DFT results

When Si2CGe (P-6m2) (pressure: 2 GPa) is calculated with rVV10, the lattice constant a is 3.631 Å, the lattice constant c is 7.057 Å, the density is 2.902 g/cm³, the mean distance to the nearest neighbour is 2.096 Å, the shortest distance from Ge to its first shell of neighbours is 2.096 Å and the longest distance from Ge to its first shell of neighbours is 2.096 Å.
We ran PBEsol on MnCoNi6 (R-3m) and found that its lattice constant a is 3.929 Å, its lattice constant c is 19.23 Å, its density is 9.030 g/cm³ and its mean distance to the nearest neighbour is 2.391 Å.
When TaNbO5 (Pm) is calculated with PBEsol, the lattice constant a is 3.841 Å, the lattice constant b is 3.855 Å, the lattice constant c is 6.775 Å, the density is 6.096 g/cm³, the mean distance to the nearest neighbour is 1.922 Å and the β of the conventional cell is 106.0 °.
Experimentally, CuCrS2 (R3m) has a = 3.48, c = 18.697 Å (synchrotron powder diffraction). When CuCrS2 (R3m) is calculated with PBEsol, the lattice constant a is 3.462 Å, the lattice constant c is 18.12 Å, the density is 4.757 g/cm³, the mean distance to the nearest neighbour is 2.259 Å, the shortest distance from S to its first shell of neighbours is 2.179 Å and the longest distance from S to its first shell of neighbours is 2.458 Å.
When K2TaNbO6 (P4/mmm) (+1% biaxial strain in the (110) plane) is calculated with PBEsol, the lattice constant a is 3.995 Å, the lattice constant c is 8.056 Å, the density is 5.787 g/cm³, the mean distance to the nearest neighbour is 2.161 Å, the shortest distance from K to its first shell of neighbours is 2.801 Å and the longest distance from K to its first shell of neighbours is 2.848 Å.
When CoNiSi2 (Pmn21) is calculated with PBE, the lattice constant a is 3.159 Å, the lattice constant b is 5.222 Å, the lattice constant c is 5.802 Å, the density is 6.030 g/cm³ and the mean distance to the nearest neighbour is 2.279 Å.
We ran PBEsol on HfGeTiSiO8 (I-4m2) (at 5 GPa) and found that its lattice constant a is 6.423 Å, its lattice constant c is 6.143 Å, its density is 5.963 g/cm³, its mean distance to the nearest neighbour is 1.764 Å, its shortest distance from Ti to its first shell of neighbours is 1.774 Å and its longest distance from Ti to its first shell of neighbours is 1.774 Å.
Experimentally, LiInO2 (I41/amd) has a = 4.316, c = 9.347 Å (tetragonal, α-LiFeO2 type, X-ray diffraction). We ran PBEsol on LiInO2 (I41/amd) and found that its lattice constant a is 4.339 Å, its lattice constant c is 9.269 Å, its density is 5.852 g/cm³, its mean distance to the nearest neighbour is 2.174 Å, its shortest distance from Li to its first shell of neighbours is 2.174 Å and its longest distance from Li to its first shell of neighbours is 2.456 Å.
We ran PBE on ordered Rb0.5K0.5ZnF3 (Fm-3m) and found that its lattice constant a is 8.309 Å, its density is 4.276 g/cm³ and its mean distance to the nearest neighbour is 2.249 Å.
We ran PBEsol on Hf2Zr2Si3Ge (Pm) (-2.4% biaxial strain in the (001) plane) and found that its lattice constant a is 5.147 Å, its lattice constant b is 3.656 Å, its lattice constant c is 7.571 Å, its density is 8.622 g/cm³, its mean distance to the nearest neighbour is 2.538 Å and its shortest distance from Zr to its first shell of neighbours is 2.630 Å.
In experiments on unstrained Mo2B (tetragonal, I4/mcm), a = 5.543 Å and the density is 9.26 g/cm³. We ran r2SCAN on tetragonal Mo2B (+2% (001) biaxial strain) and found that its lattice constant a is 5.656 Å, its lattice constant c is 4.676 Å, its density is 9.000 g/cm³, its mean distance to the nearest neighbour is 2.382 Å, its shortest distance from Mo to its first shell of neighbours is 2.404 Å and its longest distance from Mo to its first shell of neighbours is 3.025 Å.
We ran PBE on CuSiP2 (I-42d) and found that its lattice constant a is 5.317 Å, its lattice constant c is 10.33 Å, its density is 3.494 g/cm³, its mean distance to the nearest neighbour is 2.280 Å, its shortest distance from Si to its first shell of neighbours is 2.280 Å and its longest distance from Si to its first shell of neighbours is 2.280 Å.